DFT results

YCuMnGe2 [I-4m2], +0.75% uniaxial strain along [110]; MACE-MPA-0 (machine-learned potential); average volume per atom 18 Å³ per atom
Cu2ZnGa2Se5 [Cm, #8]; DFT (r2SCAN); density 5.481 g/cc; average nearest-neighbor distance 2.401 Å; length of lattice vector a 20.54 Å; b-axis length 3.956 Å; c-axis lattice parameter 5.634 Å; conventional-cell β 105.9 degrees
Ba3GaO4F [I4/mcm, #140]; DFT (r2SCAN); hole effective mass (harmonic mean over directions) 2.733 m0
TaRuN2 [Pmma]; DFT (r2SCAN); DOS near EF (about ±0.2 eV) 0.526 states/eV per atom
MgTiIrGa [F-43m, #216], +2% [111] uniaxial strain, lateral dimensions fixed; hybrid DFT (HSE06); calculated bandgap energy 1.5 eV
RbCs2NbO4 [I-42m]; DFT (PBEsol); bulk modulus B 29 GPa
rutile TiO2 [P42/mnm]; hybrid DFT (HSE06); average volume per atom 10 Å³ per atom [observed: volume = 10.41 Å³/atom (diffraction)]
Ge5Pb3C6 [Cm, #8]; DFT (PBEsol); formation energy 0.7 eV per atom
MnCo [Pmma], -0.5% biaxial strain in the (001) plane; hybrid DFT (HSE06); DOS near EF (about ±0.2 eV) 0.428 states/eV per atom; mean Fermi velocity ⟨vF⟩ 5.782 10⁵ m/s; total energy per atom referenced to zero strain 1.009 meV atom⁻¹; average in-plane normal stress (+ tensile, − compressive) -3.497 GPa
Cs2HgGeSe4 [I-42m, #121]; DFT (PBEsol); elastic tensor component C33 72.84 GPa; elastic tensor component C44 5.51 GPa; highest zone-center phonon frequency of the computed cell 263.1 cm^-1; Poisson's ratio (Voigt–Reuss–Hill average) 0.316; polycrystalline longitudinal sound velocity 2.405 km s⁻¹; shear sound speed (polycrystalline) 1.249 km s⁻¹
AuSn [I4/mmm, #139]; DFT (r2SCAN) (remark: doubtful); mean Fermi velocity ⟨vF⟩ 11.70 10⁵ m/s; (ρλ)_c 8.310 10⁻¹⁶ Ω m²
Pd2AsTe [P-6m2, #187]; mBEEF; average volume per atom 19 Å³ per atom
ScCuSe2 [P-3m1, #164]; MACE-MPA-0+D3(BJ) (machine-learned potential); bulk modulus B 85 GPa
Nb2Pd3 [Immm], +3% uniaxial strain along [010]; MACE-MPA-0 (machine-learned potential) (remark: without LO-TO splitting); maximum zone-center phonon frequency (no LO-TO splitting) 181 cm^-1
TiIr [Cmmm, #65]; HISS; DOS near EF (about ±0.2 eV) 0.228 states/eV per atom; mean Fermi velocity ⟨vF⟩ 3.983 10⁵ m/s
SiGeC2 [Ama2, #40]; DFT (r2SCAN); average nearest-neighbor distance for germanium atoms 2.069 Å